{"formula": "CoPd2", "sg": "Immm", "case": "spins up-down-up-down", "xc": "LDA", "theoretical band gap [eV]": 0.00}
{"formula": "orthorhombic Ir3RuO8", "sg": "Immm, orthorhombic", "case": "+3% [100] uniaxial strain", "xc": "HSE06", "theoretical band gap [eV]": 0.00}
{"formula": "tetragonal Fe9Co2Pt", "sg": "P4/mmm, tetragonal", "xc": "HSEsol", "theoretical band gap [eV]": 0.00}
{"formula": "Fr2ZrH6", "sg": "P-3m1", "xc": "r2SCAN", "theoretical band gap [eV]": 1.86}
{"formula": "orthorhombic C14H8N2Se3", "sg": "Pca21, orthorhombic", "case": "P = 8 GPa", "xc": "DSH", "remark": "doubtful: differences from other cells or methods may come from unequal k-meshes, smearings or other settings", "theoretical band gap [eV]": 1.97}
{"formula": "body-centered cubic Ag", "case": "+3.6% [001] uniaxial strain, lateral dimensions fixed", "xc": "SCC-DFTB (tight binding)", "theoretical band gap [eV]": 0.00, "experimental value": "unstrained Ag (Fm-3m): band gap 0 eV (a metal, no gap)"}
{"formula": "monoclinic AlGa3Te3Se", "sg": "Cm, monoclinic", "case": "under biaxial strain of -1% in the (001) plane", "xc": "PBE0", "theoretical band gap [eV]": 2.15}
{"formula": "trigonal In6TeSe2S3", "sg": "P3m1, trigonal", "xc": "SCAN0", "theoretical band gap [eV]": 1.50}
{"formula": "MoFe2Pt3", "sg": "P4/mmm", "case": "-2.4% biaxial strain in the (001) plane", "xc": "BLYP", "theoretical band gap [eV]": 0.00}
{"formula": "orthorhombic MgZn3SeTe3", "sg": "Amm2, orthorhombic", "xc": "HSEsol", "theoretical band gap [eV]": 1.47}
{"formula": "monoclinic C2H6Mg", "sg": "P21/c, monoclinic", "xc": "LDA", "theoretical band gap [eV]": 3.46}
{"formula": "rhombohedral GeAs2Te4", "sg": "R-3m, rhombohedral", "case": "under biaxial strain of +1% in the (0001) plane", "xc": "HSE06", "theoretical band gap [eV]": 0.41}